Simulation summary

Ba3Hf4O12Sr (Amm2, #38)
functional: hybrid DFT (HSE06)
calculated E_g^dir: 5.351 eV

Ca3Hf2N6Zr (C2/m, #12)
functional: r2SCAN+SOC
calculated bandgap: 0.81 eV

GeAlSbSe (P3m1)
functional: HSE06+D3(BJ)
enthalpy of formation: -0.32 eV atom⁻¹

CdCl2O2Pb2 (C2/m, #12)
functional: r2SCAN+rVV10
Cl–neighbour distance averaged over the 2 closest atoms: 2.731 Å

N6Zn (C2, #5), -1.6% biaxial strain in the (001) plane
functional: DFT (r2SCAN)
calculated E_g^dir: 3.855 eV

CuGaLaSr (F-43m, #216)
functional: PET-MAD-S 1.6 (machine-learned potential)
remark: without LO-TO splitting
highest optical phonon frequency at Γ: 136 cm⁻¹

Hg2MgTe3 (Imm2, #44)
functional: DFT (r2SCAN)
calculated E_g^dir: 0.583 eV

Al2C (P63/mmc)
functional: rVV10
enthalpy of formation: -0.05 eV atom⁻¹

nickel diselenide (P-3m1, #164)
functional: r2SCAN+D3(BJ)
lowest zone-center optical phonon frequency (negative if imaginary): 137.9 cm⁻¹

Cs2AsOF5 (I4mm)
functional: vdW-DF-cx
V/N: 20.1 Å³/atom

wurtzite cadmium selenide (P63mc, #186), -1% biaxial strain in the (10-10) plane
functional: BEEF-vdW
V/N: 30.3 Å³/atom
experimental value: unstrained CdSe (P63mc): volume 28.05 Å³/atom (diffraction)

AgAl2Co4Cu (Cmmm, #65), +4.5% biaxial strain in the (001) plane
functional: DFT (LDA)
near-Fermi-level density of states (DOS, window half-width ≈ 0.2 eV): 1.525 states/eV per atom
spin polarization near the Fermi level: -77.50 %
highest spin moment of any atom: 1.167 μB

HfIrCu (Cmcm), -2.25% biaxial strain in the (010) plane, other dimensions held
functional: DFT (r2SCAN)
calculated bandgap: 0.00 eV

Ba2FHI2 (P-4m2, #115), -0.8% uniaxial strain along [110]
functional: DFT (r2SCAN)
remark: without LO-TO splitting
highest optical phonon frequency at Γ: 779 cm⁻¹

ZrWB4 (Immm)
functional: PET-OMat-S (machine-learned potential)
lowest zone-center optical phonon frequency (negative if imaginary): 157.3 cm⁻¹

F6NbZn (P312, #149), at 20 GPa
functional: DFT (PBEsol)
V/N: 10.4 Å³/atom